First-principles data

crystal, space group, system, functional, mean atomic volume [A^3/atom], experimental value
monoclinic S, No. 12, external pressure of 4 GPa, rev-vdW-DF2, 19.8, "S (Fddd) at ambient pressure: volume = 25.76 Å³/atom (298 K, diffraction)"
PdAl2, Fm-3m, -1% biaxial strain in the (110) plane, SevenNet-l3i5 (machine-learned potential), 17.4, -
trigonal MgZnO2, No. 156, uniaxial strain ε = +3% along [11-20], LDA+U, 11.1, -
FeB-type HfSi, -, -, MS-PBEl, 16.9, volume = 16.97 Å³/atom (diffraction)
cubic LiNi3C, No. 221, -, MS-PBEl, 10.4, -
Mo4AgGeC2, P-6m2, -, rev-vdW-DF2, 13.9, -
alpha-TeO2, No. 92, -, SevenNet-0 (machine-learned potential), 15.8, volume = 14.70 Å³/atom (diffraction)
rhombohedral Hg2Zn3S2Te3, No. 160, uniaxial strain ε = +3% along [1-100], N12, 27.5, -